Simulation summary

[HSE06+D3(BJ)] VHf2Se4Te2 in C2/m, no. 12, 6 GPa: total magnetic moment per atom = 0.20 μB/atom
[GGA-PBEsol] Ni2Fe3 in P4/mmm, no. 123: total magnetic moment per atom = 1.73 μB/atom [observed: Fe0.6Ni0.4 (alloy, Fm-3m): saturation moment per atom 1.673 μB (5 K, SQUID magnetometry)]